First-principles data

We ran DFT-PBE on Ag$_{2}$CdIn (Pmm2) and found that its transverse speed of sound in a polycrystal is 1.496 km/s and its elastic Debye temperature is 184.1 K. We ran DFT-HSE06 on a sheet of PbTiBr6 (+3.2% uniaxial strain along a shortest lattice vector) and found that its computed smallest direct gap is 2.393 eV. When HgCdSeTe (Pmm2) (-3% biaxial strain in the (010) plane) is calculated with DFT-r2SCAN, the energy relative to the unstrained cell is 12.71 meV/atom and the mean in-plane stress, positive in tension is -2.030 GPa. We ran optB88-vdW on tetragonal barium titanium oxide (P4mm) (at 4 GPa) and found that its volume is 12.9 Å³ per atom. In experiments on BaTiO3 (P4mm) at ambient pressure, the volume is 12.86 Å³/atom (diffraction). We ran CHGNet 0.3.0 (machine-learned potential) on NiVAs2 (Pmn21) (-1.6% uniaxial strain along [100]) and found that its volume is 15.0 Å³ per atom. When AuCu$_{3}$Sn$_{4}$ (P$\bar{3}$m1) (+3.6% shear strain between [11-20] and [1-100]) is calculated with PBEsol+D3(BJ), the density of states within about 0.2 eV of the Fermi level is 0.356 states/eV per atom. When Ni$_{3}$Pd$_{3}$Sn$_{2}$ (Pm) is calculated with DFT-PBE, the mean distance from the Pd site to its 12 nearest neighbours is 2.770 Å. We ran DFT-r2SCAN on Sr$_{3}$Zr$_{3}$In$_{2}$C$_{2}$ (P$\bar{4}$m2) and found that its energy of formation is -0.17 eV per atom. When LiAlH$_{4}$ (LAH) (P$\bar{4}$3m) is calculated with HSE06@PBE, the computed band gap is 4.97 eV. When ordered MgS$_{0.5}$Te$_{0.5}$ (P3m1) (+2% biaxial strain in the (11-20) plane) is calculated with DFT-PBEsol, the strain normal to the (11-20) plane is -1.909 %. We ran rev-vdW-DF2 on anatase titania and found that its lowest optical phonon at the zone centre (negative if imaginary) is 124.9 cm⁻¹. We ran PW91 on MoRu (P4/mmm) (remark: without LO-TO splitting) and found that its top optical phonon is 199 cm⁻¹.